{"formula": "trigonal C5V6", "xc": "r2SCAN", "theoretical band-gap energy [eV]": 0.00, "expt.": "C5V6 (phase not stated): band gap = 0 eV (metallic, no gap)"}
{"formula": "(112)-oriented tetragonal Al2LaPt2 surface", "sg": "P4/nmm", "xc": "r2SCAN", "work function φ [eV]": 3.70}
{"formula": "(101)-oriented tetragonal Mg2Sc2Y surface", "sg": "I4/mmm", "xc": "PBEsol", "surface energy γ [J/m2]": 1.09}
{"formula": "orthorhombic GeNiO4Zn", "sg": "Pnma", "xc": "r2SCAN+U", "mean atomic volume [Å^3/atom]": 10.9}
{"formula": "(010)-oriented orthorhombic NbOsTi surface", "sg": "Cmcm", "xc": "r2SCAN", "work function φ [eV]": 4.56}
{"formula": "rhombohedral AlCo3Sc2", "sg": "R-3m", "xc": "r2SCAN+rVV10", "mean atomic volume [Å^3/atom]": 14.5}
{"formula": "trigonal La2Pt6Si", "sg": "P-3m1", "xc": "r2SCAN", "enthalpy of formation [eV/atom]": -1.08}
{"formula": "Fe4Ni3", "sg": "P-1", "case": "neutral Ni vacancy", "xc": "r2SCAN", "change in total cell magnetization due to one vacancy [μB]": -0.30}
{"formula": "CuIn3As2Se2", "sg": "P-4m2", "case": "face: (1 1 4)", "xc": "r2SCAN+rVV10", "relative area of the {114} form in the equilibrium morphology [%]": 32}
{"formula": "triclinic Ag8As7GaSe16", "sg": "P-1", "xc": "r2SCANh", "enthalpy of formation [eV/atom]": -0.14}
{"formula": "(021)-oriented monoclinic Bi8Ga15P8Ru surface", "sg": "C2", "xc": "r2SCAN+rVV10", "surface energy γ [J/m2]": 0.73}
{"formula": "YIr3", "sg": "R-3m", "case": "(10-10) surface", "xc": "r2SCAN", "surface energy γ [J/m2]": 2.16}
{"formula": "triclinic BCu8Ga7O16", "sg": "P1", "xc": "r2SCAN", "crystal density [g/cm^3]": 5.71, "E_hull (compound itself excluded from the hull) [meV per atom]": 181, "atomisation energy per atom [eV/atom]": 4.58}
{"formula": "Pu2Tl3", "sg": "I4/mmm", "case": "(107) surface", "xc": "r2SCAN", "surface energy γ [J/m2]": 0.68}
{"formula": "(310)-oriented tetragonal GaNi2Ti2 surface", "sg": "P42/mnm", "case": "spin-paired calculation", "xc": "r2SCAN", "work function φ [eV]": 4.27}
{"formula": "ZB gallium(III) arsenide", "case": "Al interstitial", "xc": "a hydrogen-like model (on r2SCAN's band mass)", "remark": "a hydrogen-like estimate", "depth of the defect donor level below the conduction band edge (DD-RSH-CAM functional) [eV]": 0.01}
{"formula": "triclinic Cd16MnN32Si15", "sg": "P1", "xc": "r2SCAN", "crystal density [g/cm^3]": 5.92, "E_hull (compound itself excluded from the hull) [meV per atom]": 46, "atomisation energy per atom [eV/atom]": 4.48}
{"formula": "cubic NiSSn", "sg": "P213", "xc": "r2SCAN+rVV10", "theoretical band-gap energy [eV]": 0.00}
{"formula": "(12-32)-oriented rhombohedral CS14 surface", "sg": "R-3m", "xc": "r2SCAN+rVV10", "surface energy γ [J/m2]": 0.15}
{"formula": "monoclinic N40OZr32", "sg": "C2/m", "case": "spin-paired calculation", "xc": "r2SCAN", "theoretical band-gap energy [eV]": 0.00}
{"formula": "(100)-oriented tetragonal CaMg8Pd4 surface", "sg": "I4/mmm", "xc": "r2SCAN", "surface energy γ [J/m2]": 0.96}
{"formula": "Ti2GeSi", "sg": "P21/m", "case": "(100) surface", "xc": "r2SCAN", "work function φ [eV]": 3.93}
{"formula": "tetragonal NTa27", "sg": "I4/mmm", "case": "spin-paired calculation", "xc": "r2SCAN", "mean atomic volume [Å^3/atom]": 17.6}
{"formula": "cubic CeTe (cerium monotelluride)", "sg": "Fm-3m", "xc": "r2SCAN+rVV10", "maximum atomic magnetic moment μ_max [μB]": 1.16, "magnetization [T]": 0.23, "magnitude of the spin polarization at the Fermi level [%]": 48, "energy change from FM to the most stable non-FM ordering [meV per magnetic atom]": 7, "expt.": "ordered moment = 0.3 μB (for Ce)"}
{"formula": "jimboite (manganese orthoborate)", "xc": "r2SCAN+U", "E_form of the lowest-energy stoichiometric antisite pair [eV]": 3.50}
{"formula": "(110)-oriented monoclinic AsB16Co15 surface", "sg": "Cm", "xc": "r2SCAN", "surface energy γ [J/m2]": 1.84}
{"formula": "trigonal Sc2C (discandium carbide)", "sg": "P-3m1", "case": "(0001) slab", "xc": "r2SCAN+rVV10", "surface energy γ [J/m2]": 1.18}
{"formula": "orthorhombic O9Ti3Y2", "sg": "Pnma", "xc": "r2SCAN", "modulus of elasticity in shear [GPa]": 91, "elastic modulus (E) [GPa]": 232}
{"formula": "(211)-oriented cubic Ir7W surface", "sg": "Fm-3m", "xc": "r2SCAN", "surface energy γ [J/m2]": 3.11}
{"formula": "AlGeO3", "sg": "P-31m", "xc": "r2SCAN+rVV10, without spin-orbit coupling, averaged at 300 K, over all directions", "⟨mh*⟩ [m_0]": 0.78}
{"formula": "(001)-oriented monoclinic BiPbPd2 surface", "sg": "Cm", "xc": "BEEF-vdW, on RPBE's structures", "adsorption energy ΔE_O calculated with the BEEF-vdW functional [eV]": 1.38, "BEEF-vdW-computed energy of adsorption for OOH [eV]": 3.63, "difference in adsorption energies (O minus OOH) at the BEEF-vdW level [eV]": -2.25}
{"formula": "(10-1)-oriented monoclinic NiPdSb6 surface", "sg": "C2/m", "case": "spin-paired calculation", "xc": "r2SCAN+rVV10", "work function φ [eV]": 4.65}